DFT results

When In2Ga3P5 (R3m) is calculated with PET-OMat-S (machine-learned potential), the Hill shear modulus is 38.12 GPa, the VRH Young's modulus is 96.07 GPa, the second-order elastic constant C11 is 121.2 GPa, the second-order elastic constant C12 is 40.35 GPa, the second-order elastic constant C13 is 34.16 GPa and the second-order elastic constant C33 is 141.8 GPa. We ran DFT-PBEsol on tetragonal Li3Ag2F5 (I4/mmm) and found that its V/N is 10.4 Å³ per atom. We ran PET-OMat-S (machine-learned potential) on orthorhombic WTiGe2 (Pmm2) and found that its E_form is -0.12 eV/atom. We ran DFT-PBEsol on hexagonal Zr3Si3N8 (P-6) and found that its lowest zone-center optical phonon frequency (negative if imaginary) is -156.8 cm⁻¹, its ε∞ (isotropic average) is 6.078, its isotropically averaged refractive index n(λ → ∞) is 2.465 and its Δn (ne − no) is 0.089. We ran rev-vdW-DF2 on monoclinic Mo2W2Se3Te5 (Pm) and found that its V/N is 24.8 Å³ per atom. When monoclinic WTaN2 (Cm) is calculated with DFT-PBEsol, the V/N is 12.2 Å³ per atom. When monoclinic Bi2MnSe4 (C2/m) is calculated with DFT-HSE06, the computed VBM–CBM gap is 1.18 eV. When orthorhombic Mn3Tc4B3 (Cmc2_1) is calculated with DFT-PBE, the V/N is 10.9 Å³ per atom. When Sr2Y2CP2 (P-6m2) (-1.5% uniaxial strain along [1-100]) is calculated with DFT-PBEsol, the unit-cell parameter a is 4.096 Å, the length of lattice vector c is 12.43 Å, the mass per unit volume is 3.880 g cm⁻³, the mean nearest-neighbour (NN) spacing is 2.714 Å, the shortest bond length from Y to its first coordination sphere is 2.372 Å and the largest Y–ligand distance in the first coordination shell is 2.903 Å. When tetragonal Co3Pt3Nb2 (P-4m2) is calculated with MACE-MPA-0 (machine-learned potential), the V/N is 14.2 Å³ per atom. When trigonal NbTaCN (P3m1) (+2.4% isotropic strain within the (11-20) plane) is calculated with PET-OMat-S (machine-learned potential), the elastic strain energy is 12.27 meV per atom and the half-trace of the in-plane stress tensor (compression negative) is 6.471 GPa. When rhombohedral NbTaLi2O6 (R3) is calculated with DFT-PBEsol, the unit-cell parameter a is 5.138 Å, the length of lattice vector c is 13.79 Å, the mass per unit volume is 6.062 g cm⁻³, the mean nearest-neighbour (NN) spacing is 1.932 Å, the shortest bond length from Li to its first coordination sphere is 2.035 Å and the largest Li–ligand distance in the first coordination shell is 2.277 Å. We ran Stillinger-Weber (force field) on CdHg3S4 (P3m1) and found that its lowest zone-center optical phonon frequency (negative if imaginary) is 40.89 cm⁻¹. When monoclinic Ga2InGdO6 (Cm) is calculated with DFT-PBE, the V/N is 13.0 Å³ per atom. When trigonal Ta2HfC3 (P-3m1) is calculated with SevenNet-0 (machine-learned potential) (remark: without LO-TO splitting), the highest optical phonon frequency at Γ is 591 cm⁻¹. When Re3Fe3Pt2 (Amm2) (-1.5% uniaxial strain along [001]) is calculated with DFT-PBEsol, the net spin moment is 0.41 Bohr magnetons per atom. We ran optB88-vdW on monoclinic PtZrS2Se2 (P2/m) and found that its V/N is 22.8 Å³ per atom. We ran DFT-HSE06 on beta-GaSe (initial space group P63/mmc) and found that its computed VBM–CBM gap is 1.75 eV. As measured, it has a band gap of 2.0 eV. When TiMoN2 (P63/mmc) is calculated with LAK, the density of electronic states g(E) within roughly 0.2 eV on either side of the Fermi level is 0.599 states/eV per atom. When BiCrNi2O6 (Ama2) is calculated with PBE+U, the net spin moment is 0.00 Bohr magnetons per atom. We ran DFT-r2SCAN on an atomically thin sheet of WNbS4 (remark: doubtful: it includes the strain energy of another functional's geometry) and found that its E_form is -1.03 eV/atom. When monoclinic NaOH (P21/m) is calculated with AM05, the V/N is 10.9 Å³ per atom. As measured, it has a volume of 10.98 Å³/atom (diffraction). We ran rVV10 on HfPtSe4 (P2/m) (+0.5% biaxial strain in the (100) plane) and found that its elastic strain energy is 0.400 meV per atom and its half-trace of the in-plane stress tensor (compression negative) is 0.536 GPa. We ran DFT-PBE on orthorhombic Mn4BaB (Pnma) and found that its E_form is 0.38 eV/atom.